Computed values

Task: estimate the r²SCAN result for orthorhombic Ti3NbSi2Ge2 in Pmmm.
Answer: D(E) averaged from about 0.2 eV below to about 0.2 eV above EF 0.548 states/eV per atom

Q: What does PET-MAD-S 1.6+D3(BJ) (machine-learned potential) give for Al4Te2SeS in R3m?
A: The ΔHf is -0.62 eV/atom.

Q: What does HSE06 give for In4P2AsSb in I-42m?
A: The calculated energy gap is 0.62 eV.

Q: What does r²SCAN give for monoclinic KHS (potassium hydrosulfide) in P21/m (+2.4% biaxial strain parallel to (001), zero out-of-plane strain)?
A: The wavenumber of the lowest-lying optical phonon at the Brillouin zone centre (negative if imaginary) is 55.26 cm⁻¹, the mean clamped-ion dielectric constant is 2.648 and the mean long-wavelength refractive index is 1.627.

Q: What does optB86b-vdW give for monoclinic Zn2CdMgS4 in Cm?
A: The effective mass of electrons is 0.18 mₑ.

Task: estimate the PBEsol result for rhombohedral CdNa2Cs2P2 in R-3m.
Answer: hole effective mass (harmonic mean over directions) 1.810 mₑ, shear modulus (VRH average) 4.89 GPa, Hill-averaged Young's modulus 13.33 GPa, C11 26.85 GPa and C12 9.73 GPa

Q: What does r²SCAN give for orthorhombic Zn2Li2RbCsO4 in C222 (+2% strain along the [001] axis, no transverse cell relaxation)?
A: The wavenumber of the lowest-lying optical phonon at the Brillouin zone centre (negative if imaginary) is 44.10 cm⁻¹, the mean clamped-ion dielectric constant is 3.416 and the mean long-wavelength refractive index is 1.848.

Task: estimate the PBEsol result for Hf2CN4 in P-3m1 (+2% uniaxial strain along [0001]).
Answer: calculated energy gap 2.49 eV

Task: estimate the r²SCAN result for monoclinic BiLaRb2Te4 in P2/m.
Answer: cell volume per atom 40.4 Å³ per atom

Q: What does HISS give for cubic SnMn in P213?
A: The D(E) averaged from about 0.2 eV below to about 0.2 eV above EF is 0.423 states/eV per atom, the spin polarization near the Fermi level is -23.76 % and the largest on-site spin moment is 4.466 μB.

Q: What does MS-B86bl give for monoclinic Bi2SnIn2 in C2/m (+1% isotropic strain within the (100) plane)?
A: The cell volume per atom is 29.2 Å³ per atom.

Task: estimate the r²SCAN result for InZr2Ti in P4/mmm.
Answer: cell volume per atom 21.4 Å³ per atom

Task: estimate the HSE06 result for rhombohedral Al2In2P3As in R3m (+3% isotropic strain within the (0001) plane).
Answer: cell volume per atom 24.7 Å³ per atom

Task: estimate the PBEsol result for trigonal PbCdTeO6 in P312 (remark: without LO-TO splitting).
Answer: maximum zone-center phonon frequency (no LO-TO splitting) 641 cm⁻¹

Q: What does GAM give for Hf3WC4 in Pm-3m?
A: The ν_VRH is 0.217, the longitudinal sound velocity vl (polycrystalline) is 6.084 km/s, the S-wave velocity of the polycrystalline material is 3.659 km/s and the Debye temperature from elastic constants is 531.8 K.

Measurements on unstrained V2O5 (Pmmn) find a static permittivity of 13.84.
Task: estimate the r²SCAN result for α-vanadium pentoxide (-3% isotropic strain within the (100) plane).
Answer: low-frequency dielectric constant 19.5

Task: estimate the PBEsol result for tetragonal Sr3CaS4 in P4/mmm.
Answer: cell volume per atom 25.6 Å³ per atom

Q: What does PET-OMAD-S (machine-learned potential) give for rhombohedral NiIr4Si2 in R-3m (+1.5% isotropic strain within the (0001) plane)?
A: The cell volume per atom is 13.7 Å³ per atom.

Task: estimate the BEEF-vdW result for BiInO3 in R3c.
Answer: calculated energy gap 2.98 eV

Task: estimate the BEEF-vdW result for cubic In2Pd in Fm-3m.
Answer: C44 21.03 GPa, intraband plasma frequency ωp (isotropic average) 7.366 eV, ρ0λ averaged over transport directions 9.976 10⁻¹⁶ Ω m², ν_VRH 0.346, longitudinal sound velocity vl (polycrystalline) 3.310 km/s and S-wave velocity of the polycrystalline material 1.605 km/s

Q: What does r²SCAN+D3(BJ) give for tetragonal MgK2GeO4 in I-4?
A: The hole effective mass (harmonic mean over directions) is 3.484 mₑ.

Task: estimate the HSE06 result for trigonal In3Co2 in P-3m1 (remark: doubtful).
Answer: C44 25.67 GPa, ν_VRH 0.286, longitudinal sound velocity vl (polycrystalline) 3.671 km/s, S-wave velocity of the polycrystalline material 2.009 km/s and Debye temperature from elastic constants 246.0 K

Task: estimate the r²SCAN+D3(BJ)-ATM result for trigonal HfFr2F6 in P-3m1 (remark: without LO-TO splitting).
Answer: maximum zone-center phonon frequency (no LO-TO splitting) 582 cm⁻¹

Experiment gives CsSnCl3 (Pm-3m) a volume of 33.35 Å³/atom (diffraction).
Q: What does Hartree-Fock give for orthorhombic CsSnCl3 (cesium tin chloride) in Pnma?
A: The cell volume per atom is 38.7 Å³ per atom.

Q: What does r²SCAN+D4 give for Al7As4Sb3 in R3m (remark: doubtful: it includes the strain energy of another functional's geometry)?
A: The ΔHf is -0.40 eV/atom.

Task: estimate the PET-OMAD-S+D3(BJ) (machine-learned potential) result for tetragonal K3OCl in P4/mbm.
Answer: cell volume per atom 24.7 Å³ per atom

Q: What does HSE06 give for Ti2RhPtGa2 in P-6m2 (+1.6% biaxial strain in the (0001) plane) (remark: without LO-TO splitting)?
A: The maximum zone-center phonon frequency (no LO-TO splitting) is 309 cm⁻¹.

Q: What does LDA+U give for orthorhombic GeHfO4 in Cmmm?
A: The hole effective mass (harmonic mean over directions) is 1.647 mₑ.

Q: What does r²SCAN give for ScZrRuCu in F-43m (on the lattice of ScZrRuIr)?
A: The D(E) averaged from about 0.2 eV below to about 0.2 eV above EF is 0.586 states/eV per atom, the intraband plasma frequency ωp (isotropic average) is 4.597 eV and the ρ0λ averaged over transport directions is 11.64 10⁻¹⁶ Ω m².

Q: What does PBEsol give for Li2PbF6 in P-31m?
A: The low-frequency dielectric constant is 8.2.

Q: What does r²SCAN give for Ag5Se in P-62m?
A: The ρ0 × λ (∥ c) is 17.23 10⁻¹⁶ Ω m².

Task: estimate the r²SCAN result for delafossite AgInO2 in R-3m.
Answer: compression modulus 127 GPa